First-principles data

Formula	Symmetry	System	observed	Theory	Remark	Result
cubic BaTcO3	Pm-3m	(211) slab	-	r2SCAN	-	surface energy σ 1.48 J/m²
Hf4NiAg2Te	Cmcm	-	-	r2SCAN	-	crystal density 11.40 g cm⁻³; formation energy with respect to competing phases 152 meV/atom; energy of cohesion 5.03 eV per atom; DOS at the Fermi level 0.36 per eV per atom
tetragonal Ti2Si2SeS	P4mm	-	-	r2SCAN	-	G-modulus 75 GPa; elastic modulus (E) 184 GPa
Ca2ZnSb2	I-42d	elements: metals	-	r2SCAN+rVV10	another defect is cheaper	lowest formation energy of an AB + BA antisite defect pair 3.30 eV
SrCaN	R-3m	(0001) surface	-	r2SCAN+rVV10	-	surface energy σ 0.50 J/m²
orthorhombic Zr2Re7N14	C2221	neutral N vacancy, N-rich	-	r2SCAN	-	defect formation enthalpy ΔHf 0.62 eV
orthorhombic PtMo2O8	Pnnm	-	-	HSEsol	-	magnetization M 0.00 Bohr magnetons per atom
orthorhombic Cd2As2Te	P2221	neutral Cd vacancy, Cd-rich	-	r2SCAN	-	defect formation enthalpy ΔHf 1.65 eV
tetragonal GaAlSb2	I-42d	-	-	r2SCAN+rVV10	-	atomic volume 28.8 A^3/atom
AgCuO2	C2/m	-	AgCuO2 (R-3m): volume = 12.39 Å³/atom (diffraction)	r2SCAN	-	atomic volume 12.4 A^3/atom
TlRh2O4	R-3m	no spin	-	r2SCAN	-	atomic volume 15.0 A^3/atom
orthorhombic LaCuTe2	Pnma	-	-	r2SCAN+rVV10	-	atomic volume 31.2 A^3/atom
hexagonal Zr3Re2Si3C	P63/mcm	(11-20) slab	-	r2SCAN	-	surface energy σ 1.93 J/m²
Ge2Ta2O9	C2/c	-	-	HSE06	-	calculated band gap 4.35 eV
orthorhombic InGaO3	Pna21	-	InGaO3 (β-Ga2O3 type, C2/m): band gap = 3.3 eV (approximate)	LDA	-	calculated smallest valence-to-conduction band separation at the same k-point 2.01 eV; calculated Eg^SOC 1.97 eV
Mg6TiO8	Fm-3m	-	-	r2SCAN	-	atomic volume 10.0 A^3/atom